According to DFT-PBE, orthorhombic TbMnO₃ (terbium manganite) [#62] has a highest phonon at Γ with LO-TO splitting of 656 cm⁻¹. At the SCAN level, TiAl3-type VPt₃ shows an energy of formation of -0.61 eV/atom. Experiment gives VPt3 (I4/mmm) a formation enthalpy of -110 kJ/mol (direct synthesis calorimetry at 1473 K). At the HSE06+D3 level, KAg11V4O16 [Pbca] shows an energy of formation of -1.17 eV/atom. At the DFT-PBEsol level, BiSeI [Pnma] shows an energy of formation of -0.42 eV/atom. When it is measured, the formation enthalpy is -0.355 eV per atom (at 298 K, by electromotive force measurements). At the BEEF-vdW level, Tl2S [R3] shows a volume of 36.2 Å³/atom. Experimentally, it has a volume of 28.91 Å³/atom (diffraction). At the DFT-r2SCAN level, tetragonal Tl₄PbTe₃ [#140] shows a volume of 33.4 Å³/atom. In experiments on Tl4PbTe3 (I4/mcm), the volume is 31.96 Å³/atom (diffraction). According to vdW-DF3-opt2, CoPS3 [C2/m] has a spin moment of Co of 0.00 μB. In the lab, CoPS3 (C2/m) shows an ordered moment of 3.4 μB (monoclinic layered van der Waals, for Co, neutron diffraction). At the vdW-DF3-opt2 level, zinc-blende mercuric telluride shows a volume of 35.6 Å³/atom. Experimentally, HgTe (F-43m) has a volume of 33.70 Å³/atom (diffraction). At the rVV10 level, rutile stannic oxide [#136] shows a bulk modulus of 171 GPa. In the lab, it shows a bulk modulus of 212.3 GPa (rutile). According to optB86b-vdW, NdAlGe [I41md] has a longitudinal speed of sound of 5.04 km/s, a transverse speed of sound of 3.02 km/s and a Debye temperature of 353 K. At the vdW-DF2 level, tetragonal caesium superoxide shows a spin moment of O of 0.31 μB. According to B3LYP, karrooite (MgTi2O5) [Cmcm] has a volume of 11.5 Å³/atom. In the lab, MgTi2O5 (Cmcm) shows a volume of 11.37 Å³/atom (diffraction).